First-principles data

tetragonal MgZnS2 [P-4m2, No. 115]
functional: TPSS
calculated minimum direct band gap: 2.797 eV

WS2 [P63/mmc], +3% biaxial strain in the (0001) plane
functional: PBE+D3(BJ)
calculated minimum direct band gap: 1.467 eV
observed: unstrained WS2 (P63/mmc): smallest direct gap 1.98 eV (300 K, A exciton transition energy, exciton binding not added)

trigonal Al4PAsSb2 [P3m1, No. 156]
functional: HSE06
calculated minimum direct band gap: 0.916 eV

wurtzite boron phosphide [P63mc, No. 186]
functional: HSE06@PBE
calculated minimum direct band gap: 3.596 eV
observed: BP (F-43m): smallest direct gap 4.25 eV (film, photo- and electroreflectance)

tetragonal K2ClBr [P4/mmm, No. 123]
functional: PBE
calculated minimum direct band gap: 4.208 eV

orthorhombic titanium orthosilicate [Cmmm, No. 65], +2.4% uniaxial strain along [100], other dimensions held
functional: HSE06
calculated minimum direct band gap: 2.673 eV

Lu2AsPO8 [I-4m2], +0.8% biaxial strain in the (100) plane
functional: PBE
calculated minimum direct band gap: 4.140 eV

alpha-quartz silicon dioxide [P3221, No. 154], +1.6% biaxial strain in the (0001) plane
functional: PBE0@PBE
calculated minimum direct band gap: 8.528 eV
observed: unstrained SiO2 (P42/mnm): optical gap 8.75 eV (single crystal, 290 K, optical absorption threshold)